Calculated properties

Mg$_{2}$SrP$_{2}$O$_{8}$ (P-3) by PBEsol+D3(BJ) (remark: doubtful) => directional harmonic mean hole mass ⟨1/m$_{h}$*⟩⁻¹ 4.771 m₀
Ga$_{4}$P$_{2}$AsSb (P3m1), +3% equibiaxial strain in (0001), other strain components zero by PBEsol => total energy per atom referenced to zero strain 19.77 meV/atom, mean in-plane stress σ$_{∥}$ (positive = tensile) 4.475 GPa
SrGeSe2 (Pmc21), on the lattice of SrSnSe2 by GLLB-SC => theoretical E$_{gap}$ 1.7 eV
PtNa$_{2}$C$_{6}$N$_{6}$ (P-31m), biaxial ε$_{∥}$ = +0.5%, (0001) plane by PBEsol => volume 17 Å3/atom
Zn3Sb2 (P-3m1) by PBEsol => compression modulus 59 GPa
SnCuNi$_{2}$ (Fm-3m) by r2SCAN+SOC => mean density of states in a window of roughly ±0.2 eV centred on E$_{F}$ 0.521 states/eV per atom, mean Fermi velocity ⟨v$_{F}$⟩ 6.431 10⁵ m/s
C$_{8}$H$_{4}$Cl$_{2}$O$_{2}$ (C2/c) by HSE06+D3(BJ) => theoretical E$_{gap}$ 4.5 eV
AlZnNd (P-62m) by SevenNet-l3i5 (machine-learned potential) => volume 22 Å3/atom
CrZr$_{4}$N$_{5}$ (R-3m), uniaxial [0001] strain of +2.4% by TASK => net spin moment 0.2 μB per atom
AuCs$_{5}$O$_{2}$Te (P4/mmm), uniaxial [001] strain of +0.75% by SCAN+rVV10 => strong-absorption edge at α = 10 × 10⁴ cm⁻¹ 2.637 eV, 589 nm reflectivity 13.34 %, refractive index n (λ = 589 nm) 2.151, extinction coefficient κ (λ = 589 nm) 0.014, refractive index n (λ = 193 nm) 1.423, extinction coefficient κ (λ = 193 nm) 0.996
IrNbPb2O6 (Fm-3m), same cell size and shape as Ba2NbIrO6 by PBEsol => mean NN distance 2.173 Å, ⟨d$_{NN}$⟩ (Pb site, 12-fold coordination) 2.853 Å
Cu$_{6}$AgPt (P4/mmm) by r2SCAN+SOC (remark: doubtful) => mean density of states in a window of roughly ±0.2 eV centred on E$_{F}$ 0.265 states/eV per atom
Rh$_{4}$ZrY$_{3}$ (P4/mmm), +2% equibiaxial strain in (001), other strain components zero by PBEsol (remark: doubtful: the k-mesh, or the interpolation on it, may be too coarse) => mean density of states in a window of roughly ±0.2 eV centred on E$_{F}$ 0.582 states/eV per atom
Zn$_{5}$MgS$_{4}$Se$_{2}$ (P3m1), at 2 GPa by PBEsol => theoretical E$_{gap}$ 1.7 eV
Sb6SeTe8 (P3m1) by LDA (remark: doubtful: the gap is so narrow that the bands may be crossed or inverted) => theoretical minimum direct band gap 0.132 eV
NiAs-type niobium monosulfide (P6$_{3}$/mmc), at 7.5 GPa by BLYP => volume 16 Å3/atom [experimental value: NbS (P63/mmc) at ambient pressure: volume 15.42 Å³/atom (diffraction)]
Ga$_{2}$InSc$_{2}$N$_{5}$ (I4mm) by r2SCAN+rVV10 => electron effective mass m* 0.31 m₀
FeGeAl (I4mm) by PBEsol+DMFT => maximum long-time d-shell magnetic moment in the paramagnetic phase 0.734 μB, largest instantaneous d-electron local moment 1.766 μB, quasiparticle mass enhancement factor m*/m$_{b}$ 2.499
As$_{2}$SO$_{2}$ (P1), ordered P1 structure with 44% unlike-atom pairs by DD-RSH-CAM => theoretical E$_{gap}$ 4.5 eV
Al$_{6}$ScBSb$_{8}$ (P3m1) by r2SCAN => formation energy -0.1 eV/atom
CdHgSeTe (P-4m2) by HSE06 => theoretical minimum direct band gap 0.544 eV
PtAgTlF$_{6}$ (P312) by PBEsol (remark: without LO-TO splitting) => highest-frequency Γ mode without LO–TO splitting 551 cm⁻¹
ZrMnO$_{3}$ (R3c) by rigid-ion Morse (force field) => compression modulus 177 GPa
Al$_{3}$Ga$_{3}$In$_{2}$As$_{8}$ (P3m1) by PET-OMat-S (machine-learned potential) => volume 25 Å3/atom